Computed values

Compound	Space group	Case	Method	Atomic volume [A^3/atom]	lab value
Al3PSb2	Imm2	-	MACE-MPA-0 (machine-learned potential)	26.2	-
ordered AlAs0.5P0.5	P-4m2	-	GFN1-xTB (tight binding)	21.5	-
PbGeSn2S2Se2	P4/mmm	2 + 2 superlattice	PET-OMat-S (machine-learned potential)	25.9	-
RuPtNi2Si4	Pm	-	revPBE	13.7	-
Mg3Zn3S4Se2	R3	2:2 superlattice	PET-MAD-S 1.6 (machine-learned potential)	22.2	-
Ag	C2/m	-	EAM (force field)	17.1	Ag (Fm-3m): volume = 17.06 Å³/atom (diffraction)
A15 Nb3Pt	Pm-3n	-	PBEsol	16.9	volume = 17.13 Å³/atom (diffraction)
Mg3Sb2As2P2	P-42m	2:2 superlattice	PBEsol	26.5	-
hexagonal LaCl3	P6_3/m	-	r²SCAN	26.9	-
CdZnSSe	R3m	-	PBE	24.6	-
rock salt GdN	-	-	PBEsol	14.9	volume = 15.62 Å³/atom (diffraction)
CsRbSe	P4/nmm	3:3 superlattice	PET-OMat-S (machine-learned potential)	48.0	-